DFT results

| Crystal | Space group | Case | Theory | Volume per atom [Å3/atom] | observed |
|---|---|---|---|---|---|
| GaAlPSb | No. 25 | - | DFT (PBEsol) | 24.3 | - |
| Pt3Au2 | P-3m1 | - | DFT-LDA | 15.5 | - |
| SrZrPd2 | P4/mmm | -1.5% biaxial strain in the (001) plane | rev-vdW-DF2 | 21.7 | - |
| MgRhZn | Amm2 | +3% biaxial strain in the (100) plane | DFT (PBEsol) | 15.0 | - |
| Mg3SSe2 | Immm | - | PET-OMat-S (machine-learned potential) | 19.9 | - |
| Ga3AlAs2Sb2 | No. 25 | - | MACE-MPA-0+D3(BJ) (machine-learned potential) | 25.6 | - |
| RhPd5 | P4/mmm | - | DFT (PBEsol) | 14.4 | - |
| Zr2ZnAl | No. 47 | - | MS-B86bl | 18.9 | - |
| Ag5Cu3 | P4/mmm | +0.75% uniaxial strain along [110] | r2SCAN+D4 | 14.9 | - |
| Ta2Pb | I4/mmm | -3.6% biaxial strain in the (110) plane | DFT-LDA | 18.2 | - |
| Ga2Se3 | I41md | +2.4% biaxial strain in the (001) plane | PBEsol+D3(BJ) | 27.1 | unstrained Ga2Se3 (Cc): volume = 24.56 Å³/atom (diffraction) |
| NaZr2PTe2 | R-3m | - | DFT (PBEsol) | 23.6 | - |
| NaCdI3 | No. 12 | - | rVV10 | 36.7 | - |
| Si5C | P3m1 | +0.8% biaxial strain in the (0001) plane | HSE06 hybrid DFT | 16.9 | - |
| Y4Si3Ge | Cm | - | DFT (PBEsol) | 21.3 | - |
| MgZnO2 | No. 31 | +1.6% biaxial strain parallel to (001) | MACE-MPA-0 (machine-learned potential) | 12.9 | - |
| Hf2RhAu3 | No. 99 | uniaxial strain ε = -0.5% along [110] | HSE06 hybrid DFT | 17.7 | - |
| ZnCdSn3O8 | No. 8 | uniaxial strain ε = +0.5% along [010] | DFT (PBEsol) | 13.1 | - |
| V3In | No. 223 | - | DFT (PBEsol) | 14.7 | - |
| TiTaCr4 | No. 216 | +2% biaxial strain parallel to (110) | HSE06 hybrid DFT | 13.4 | - |
| Co2HfSi2 | No. 139 | +2% biaxial strain parallel to (110) | DFT (PBEsol) | 13.4 | - |
| Cu4TiTe4 | No. 121 | uniaxial strain ε = +0.75% along [110] | r2SCAN meta-GGA | 23.9 | - |
| Zn3Sn3Sb4P2 | No. 8 | - | r2SCAN meta-GGA | 28.3 | - |
| Cu2Ge | P-62m | - | PET-OMat-S (machine-learned potential) | 13.5 | - |